Formula; Space group; System; Method; Remark; Result; observed
Au2GaBS4; I-4; -; DFT-r2SCAN; -; lowest optical phonon at the zone centre (negative if imaginary) -31.09 cm⁻¹; -
orthorhombic Pb4 S4 Se1 Sr1; #44; -; DFT-PBEsol; -; bulk modulus 57 GPa; -
cubic Ge1 Ir1 Pt1; #216; -; PET-OMat-S (machine-learned potential); -; bulk modulus 199 GPa; -
orthorhombic Cu2 Mg1 Se4 Si1; #31; +6.75% shear strain between [010] and [100]; DFT-r2SCAN; -; calculated smallest direct gap 1.294 eV; -
YNi; Pm-3m; -; DFT-r2SCAN; doubtful: two programs disagree under PBEsol; resistivity at 300 K 10.0 μΩ cm; -
monoclinic Al1 Bi1 Se1; #11; -1.2% uniaxial strain along [010]; DFT (LDA); -; "energy relative to the unstrained cell 1.013 meV/atom; uniaxial stress, positive in tension -0.758 GPa"; -
tetragonal Al1 Sc1 Si1; #139; on the lattice of ScAlGe; DFT-PBEsol; -; "resistivity from phonons at 300 K (in the basal plane) 23.51 μΩ cm; resistivity from phonons at 300 K (along c) 24.05 μΩ cm; electron-phonon coupling constant λ 0.378; electrons' mean free path at 300 K 6.832 nm"; -
monoclinic I2 O2 Sr2 Zn1; #12; -; DFT-HSE06; -; calculated smallest direct gap 4.530 eV; -
Ag2CdGeS4; I-42m; +2% uniaxial strain along [100], other dimensions held; DFT-HSE06; -; calculated band gap 1.59 eV; unstrained Ag2CdGeS4 (orthorhombic, Pna2_1, Pna21): band gap = 2.32 eV
orthorhombic Mg5 Y1; #65; -; MS-PBEl; -; density of states within about 0.2 eV of the Fermi level 0.565 states/eV per atom; -
cubic Laves phase MgZn2; -; -; DFT-HSE06; doubtful: it includes the strain energy of another functional's geometry; energy of formation -0.11 eV per atom; MgZn2 (P63/mmc): formation enthalpy = -41.4 kJ/mol (298 K, acid solution calorimetry)
tetragonal Mg2 Pd3 Y1; #123; -; r2SCAN+SOC; -; density of states within about 0.2 eV of the Fermi level 0.451 states/eV per atom; -